Computed values

According to PBEsol, O3-NaRhO2 in R-3m has a wavenumber of the lowest-lying optical phonon at the Brillouin zone centre (negative if imaginary) of 175.0 cm⁻¹, an average lattice thermal conductivity at 300 K of 39.03 W/m-K, a κL (⊥ c, 300 K) of 54.28 W/m-K, a lattice thermal conductivity κL along c at 300 K of 8.538 W/m-K and a directionally averaged lattice thermal conductivity at 300 K without isotope scattering of 39.09 W/m-K.
According to PBE, zinc-blende BP in F-43m has an average volume per atom of 11.8 Å³ per atom. When BP (F-43m) is measured, the volume is 11.68 Å³/atom (diffraction).
According to r²SCAN, WSiC2 in P3m1, trigonal has a Debye characteristic temperature from elastic data of 553.8 K.
At the LDA level, TiWRuAl in F-43m, cubic shows an average volume per atom of 14.2 Å³ per atom.
At the WC level, high-pressure rhombohedral KO3Cl shows a harmonic mean of the directional hole effective masses of 2.401 m_0.
At the PBEsol level, 2H-SiGe (+1.2% biaxial strain in the (0001) plane) (remark: doubtful: the gap is so narrow that the bands may be inverted) shows an average electron effective mass of 0.12 m_0.
At the GW (G0W0 from PBE) level, gallium phosphide shows a calculated band gap Eg of 2.06 eV. In experiments on it, the band gap is 2.24 eV (p-type).
According to PET-OMAD-S (machine-learned potential), TaTiAl6 in Cmmm has a ΔEf of -0.37 eV/atom.
At the PBE level, Ga2AlNAs2 in I-4m2 shows an average volume per atom of 19.3 Å³ per atom.
According to r²SCAN, B2 ScRu in Pm-3m, cubic has a dimensionless electron–phonon coupling λel-ph of 0.369 and a mean free path le of conduction electrons at 300 K of 11.11 nm.
At the PET-OMat-S+D3(BJ) (machine-learned potential) level, 1T-tin disulfide shows an average volume per atom of 22.6 Å³ per atom.
According to PBE+D3(BJ), MgCuP in P63/mmc, hexagonal has a density of states N(E) averaged over approximately EF ± 0.2 eV of 0.115 states/eV per atom.